First-principles data

When rhombohedral Nb2N (diniobium nitride) (R-3m) (external pressure of 8 GPa) is calculated with r2SCAN, the lowest Γ-point phonon frequency excluding acoustic modes (imaginary reported as negative) is 139.5 cm^-1.
When cubic LuSr2PO6 (Fm-3m) (initial space group R-3) is calculated with HSE06, the calculated band-gap energy is 6.67 eV.
When YPt4Ag (F-43m) is calculated with MS-B86bl, the average DOS within approximately ±0.2 eV of the Fermi level is 0.742 states/eV per atom.
When Hf3TiSe5Te3 (P3m1) is calculated with rev-vdW-DF2, the average DOS within approximately ±0.4 eV of the Fermi level is 0.285 states/eV per atom.
When tetragonal ordered Cd0.5Hg0.5Te (P-4m2) (external pressure of 8 GPa) is calculated with Stillinger-Weber (force field), the lowest Γ-point phonon frequency excluding acoustic modes (imaginary reported as negative) is 32.06 cm^-1.
We ran PBEsol on CsOsF6 (R-3) (+1.5% uniaxial strain along [1-100]) and found that its largest on-site spin moment is 1.588 μ_B.
When monoclinic BiYLi2Te4 (P2/m) is calculated with PBEsol, the average volume per atom is 28.1 A^3/atom.
In the lab, GaN (P63mc) shows a volume of 11.52 Å³/atom (diffraction). When rock salt gallium(III) nitride is calculated with LDA, the average volume per atom is 9.1 A^3/atom.
When orthorhombic TaNb3AsBi3 (Pmm2) (under uniaxial strain of -1.2% in the [010] direction) is calculated with HSE06, the calculated band-gap energy is 0.00 eV.
We ran HSE06 on cubic ReMoV2 (F-43m) (remark: without LO-TO splitting) and found that its maximum zone-center phonon frequency (no LO-TO splitting) is 321 cm^-1.
When Al6WO12 (R-3) is calculated with SCAN+rVV10, the ΔEf is -3.09 eV/atom.
When tetragonal Au3PS4 (I-42m) is calculated with PBEsol, the lowest Γ-point phonon frequency excluding acoustic modes (imaginary reported as negative) is -35.39 cm^-1.
When trigonal SnHgPbS3 (P3m1) is calculated with vdW-DF2, the ΔEf is -0.41 eV/atom.
When BiTeF (P63mc) (+2% biaxial strain in the (0001) plane) is calculated with r²SCAN+D3(BJ)-ATM, the calculated band-gap energy is 1.32 eV.
We ran PBEsol on rhombohedral ordered TiPtGe0.5Si0.5 (R3m) (-3% equibiaxial strain in (0001)) (remark: doubtful) and found that its static dielectric constant is 23.1.
When rhombohedral Ba2NF (R-3m) is calculated with PBEsol (remark: without LO-TO splitting), the maximum zone-center phonon frequency (no LO-TO splitting) is 387 cm^-1.
When orthorhombic SnInF5 (Immm) is calculated with BEEF-vdW, the average volume per atom is 22.1 A^3/atom.
We ran PET-MAD-S 1.6 (machine-learned potential) on tetragonal BVO4 (I4_1/amd) and found that its G_VRH is 157.9 GPa, its E_VRH is 393.5 GPa, its C11 is 450.6 GPa, its C12 is 75.18 GPa, its C13 is 186.4 GPa and its C33 is 589.2 GPa.
We ran PBEsol on cubic ordered Cs0.5Rb0.5Cd0.5Zn0.5F3 (F-43m) and found that its average volume per atom is 15.8 A^3/atom.
When hexagonal Ti2CP (P6_3/mmc) is calculated with r2SCAN, the ρph(300 K) in the ab plane is 27.46 μΩ-cm, the c-axis resistivity due to electron-phonon scattering at 300 K is 44.24 μΩ-cm, the electron-phonon coupling strength λ is 0.538 and the electron mean free path (EMFP) at 300 K is 3.752 nm.
When trigonal Al4YIn (P-3m1) is calculated with PBEsol, the ΔEf is -0.23 eV/atom.
We ran PET-MAD-S 1.6 (machine-learned potential) on cubic Ir2Na (Fd-3m) and found that its K0 is 149 GPa.
We ran HSE06 on rhombohedral BaGeF (R-3m) and found that its average volume per atom is 24.0 A^3/atom.
When Rb2MoCl4Br2 (I4/mmm) is calculated with r2SCAN, the magnetization M is 0.22 μB/atom.
When orthorhombic SnAg2BaO4 (I222) is calculated with HSE06, the average volume per atom is 16.8 A^3/atom.
We ran PBEsol on WRu5 (P-62m) and found that its average volume per atom is 13.7 A^3/atom.
We ran WC on SrCaO2 (R-3m) and found that its mh* (harmonic average over directions) is 0.831 m_e.
When tetragonal NbZr2HfN4 (I4/mmm) is calculated with PET-OMat-S (machine-learned potential), the K0 is 254 GPa.
When tetragonal ordered MgS0.5Se0.5 (I-42d) (-3% equibiaxial strain in (001)) is calculated with TPSS, the average volume per atom is 24.3 A^3/atom.
When monoclinic Zn2MgSeTeS (Cm) is calculated with PBEsol, the K0 is 56 GPa.
We ran PBEsol on L12 CoNi3 and found that its lowest Γ-point phonon frequency excluding acoustic modes (imaginary reported as negative) is 213.0 cm^-1.
When Pb2MgSSe2 (Imm2) (+0.75% uniaxial strain along [100]) is calculated with r2SCAN, the lowest Γ-point phonon frequency excluding acoustic modes (imaginary reported as negative) is -31.67 cm^-1, the ε∞ (isotropic average) is 11.16 and the orientationally averaged refractive index in the long-wavelength limit is 3.341.